Computed values

- Ga2Zn2CdO6 (space group R3m, #160): r2SCAN calculated E_g 0.70 eV
- cubic potassium hexafluorosilicate, +3% strain along [111], no Poisson relaxation: HSEsol calculated E_g 9.59 eV; vs measured: unstrained K2SiF6 (Fm-3m): optical gap 9.6 eV (powder, 7.3 K, exciton peak in synchrotron VUV luminescence excitation spectrum)
- half-Heusler MnIrSb: PBEsol calculated E_g 0.00 eV
- cuprous oxide (space group Pn-3m, #224): HSE06+D3(BJ) calculated E_g 2.06 eV; vs measured: band gap 2.17 eV
- strontium titanate (space group R3m, #160): GW (G0W0@PBE) calculated E_g 3.46 eV; vs measured: SrTiO3 (perovskite, Pm-3m): band gap 3.3 eV
- HfZrN2 (space group P-3m1), P-3m1 order with 12% unlike pairs: PBE calculated E_g 0.00 eV
- AgAuPd2 (space group C2/m, #12), under an applied pressure of 5 GPa: PBEsol calculated E_g 0.00 eV
- In2TeSe (space group Cm), -2.4% uniaxial strain along [100], other dimensions held: PBE+D3(BJ) calculated E_g 0.35 eV
- TiSeTe (space group P-6m2, #187): r²SCAN+rVV10 calculated E_g 0.00 eV
- ordered Ta0.5Nb0.5C (space group P-6, #174): optB88-vdW calculated E_g 0.00 eV
- beta-HCrO2 (space group Pmn2_1, #31): r2SCAN (remark: not the ground state) calculated E_g 2.02 eV; vs measured: HCrO2 (phase not stated): optical gap 3.0 eV (n-type inner layer of passive film on Cr, pH 8.5 buffer, photocurrent spectroscopy)
- HfSi3O8 (space group C2/m, #12), in the unit cell of GeSi3O8: PBE calculated E_g 3.58 eV